Simulation summary

DFT-PBEsol gives Sc$_2$SbS (R-3m, #166) (cell parameters taken from Sc$_2$BiS) an elastic Debye temperature of 370.0 K.
DFT-HSE06 gives CdTiN$_2$ (cadmium titanium nitride) (P3m1, #156) (cell parameters taken from ZnTiN$_2$) (remark: doubtful) a mean electron effective mass of 0.79 electron masses.
ωB97X gives C24H15F6O8PSe8 (P-1) (on the lattice of C24H15F6O8PS8) (remark: doubtful) a calculated band gap of 3.27 eV.
SevenNet-l3i5 (machine-learned potential) gives NiSr$_3$N$_2$O (P4/mmm, #123) (remark: not the ground state) a volume of 18.5 Å³ per atom.
MS0 gives V (P63/mmc) a density of states within about 0.2 eV of the Fermi level of 1.596 states/eV per atom and a mean Fermi velocity of 2.391 10⁵ m/s.
DFT-PBEsol predicts that the Co-Pt-Pd compound CoPtPd$_5$ (R3m, #160) has a density of states within about 0.2 eV of the Fermi level of 1.452 states/eV per atom, a spin polarisation near the Fermi level of -22.10 % and a largest spin moment on one atom of 2.051 μB.
DFT-HSE06 gives UCuAs$_2$ (uranium copper arsenide) (P4/nmm, #129) (remark: doubtful: it includes the strain energy of another functional's geometry) a formation energy of -0.85 eV per atom.
DFT-PBEsol predicts that TiVNiSi$_3$ (titanium vanadium nickel silicide) (Amm2, #38) has a density of states within about 0.2 eV of the Fermi level of 0.623 states/eV per atom.
MGGAC gives the V-Mo compound V$_3$Mo$_5$ (P4/mmm, #123) a reflectance at 589 nm of 59.19 %, a refractive index at 589 nm of 3.856, an extinction coefficient at 589 nm of 3.770, a refractive index at 193 nm of 0.824 and an extinction coefficient at 193 nm of 3.003.
DFT (LDA) predicts that B2 HfNi has a density of states within about 0.2 eV of the Fermi level of 0.877 states/eV per atom, a mean Fermi velocity of 5.028 10⁵ m/s, a shear modulus (Hill average) of 42.25 GPa, a Young's modulus (Hill average) of 117.4 GPa, an elastic constant C11 of 225.0 GPa and an elastic constant C12 of 152.8 GPa.
HSE06+D3(BJ) gives C$_4$H$_{10}$O (P1, #1) (at 3 gigapascals) (remark: without LO-TO splitting) a highest zone-center phonon frequency of 3447 cm⁻¹.
DFT-r2SCAN predicts that Ca2AlGaN2 (P4mm) (remark: doubtful: the k-mesh, or the interpolation on it, may be too coarse) has a density of states within about 0.2 eV of the Fermi level of 0.137 states/eV per atom.
BLYP predicts that Zn$_5$MgSe$_2$Te$_4$ (P3m1, #156) (remark: doubtful: it includes the strain energy of another functional's geometry) has a formation energy of -0.66 eV per atom.
DFT-PBEsol predicts that manganese tetraboride (Immm, #71) (up-up-down magnetic order) has a density of states within about 0.4 eV of the Fermi level of 0.181 states/eV per atom, a spin polarisation near the Fermi level of 1.43 %, a largest spin moment on one atom of 0.567 μB and an energy relative to the parallel start of -4.817 meV per Mn atom.
DFT-r2SCAN predicts that the Mg-Pt-Ga compound Mg$_3$Pt$_2$Ga$_4$ (C2/m, #12) has a formation energy of -0.60 eV per atom.
Measurements on unstrained TiCr2 (P63/mmc) find a volume of 14.05 Å³/atom (diffraction). PET-OMAD-S (machine-learned potential) predicts that TiCr2 (Fd-3m) (+1.2% uniaxial strain along [111]) has a volume of 13.0 Å³ per atom.
DFT-r2SCAN gives Li3TaNb2Co3Al3 (P1) (remark: doubtful: the gap is so narrow that the bands may be inverted) a hole mass (harmonic mean over directions) of 1.093 m_e.
MACE-MPA-0 (machine-learned potential) gives Al$_5$N$_3$As$_2$ (Cm, #8) (remark: without LO-TO splitting) a highest zone-center phonon frequency of 634 cm⁻¹.
DFT-r2SCAN gives BeCd$_7$SeTe$_7$ (R3m, #160) a formation energy of -0.53 eV per atom.
DFT-PBEsol predicts that delafossite CuLaO$_2$ (+3% biaxial strain parallel to (11-20)) has a mean electron effective mass of 0.82 electron masses.
DFT-r2SCAN predicts that Li$_3$AsSSe$_3$ (Amm2, #38) (Cm-type order, 42% pairs of dissimilar atoms) has an energy relative to the Cm order with 50% unlike pairs of 168.8 meV/atom.
PET-MAD-S 1.6 (machine-learned potential) gives ordered Si$_{0.5}$Ge$_{0.375}$Sn$_{0.125}$ (Amm2, #38) a volume of 22.8 Å³ per atom.
MGGAC gives BaSrAgCuO4 (Pmmm) (+3.6% shear strain between [100] and [001]) a calculated band gap of 0.00 eV.
v2-sregTM predicts that the Sc-Rh-In compound ScRhIn$_5$ (P4/mmm, #123) (-0.5% strain applied along the [100] axis) has a calculated band gap of 0.00 eV.
Measurements on unstrained Cr5B3 (I4/mcm) find a band gap of 0 eV (metallic, no gap). HISS predicts that Cr$_5$B$_3$ (chromium boride) (I4/mcm, #140) (-1.5% biaxial strain parallel to (001)) has a calculated band gap of 0.00 eV.
DFT-HSE06 gives triiron boride (I-42m, #121) (+1.5% biaxial strain parallel to (001)) a calculated band gap of 0.00 eV.
When unstrained Ge (diamond, Fd-3m) is measured, the refractive index is 4.02 (298 K). DFT-r2SCAN gives 4H-germanium (P6$_3$/mmc, #194) ([11-20], [1-100] shear strain component = +3%) (remark: doubtful: the k-mesh, or the interpolation on it, may be too coarse) a reflectance at 589 nm of 45.83 % and a refractive index at 589 nm of 4.885.
PET-OMat-S (machine-learned potential) gives As$_2$S$_2$Se (Immm, #71) a formation energy of 0.02 eV per atom.
MACE-MPA-0 (machine-learned potential) gives In$_3$YGe$_4$O$_{14}$ (R-3m, #166) a formation energy of -2.01 eV per atom.
DFT-r2SCAN predicts that Sc$_2$GeSe (Cmcm, #63) has a density of 5.064 g/cm³, a mean distance to the nearest neighbour of 2.713 Å, a lattice constant a of 3.893 Å, a lattice constant b of 21.21 Å, a lattice constant c of 3.837 Å and a mean distance from the Ge site to its 9 nearest neighbours of 2.804 Å.
DFT-r2SCAN predicts that LaZnSrBaTe$_4$ (P2/m, #10) has a formation energy of -1.47 eV per atom.
r²SCAN+D3(BJ) predicts that Ge2S3H2 (R-3) has a calculated smallest direct gap of 2.828 eV.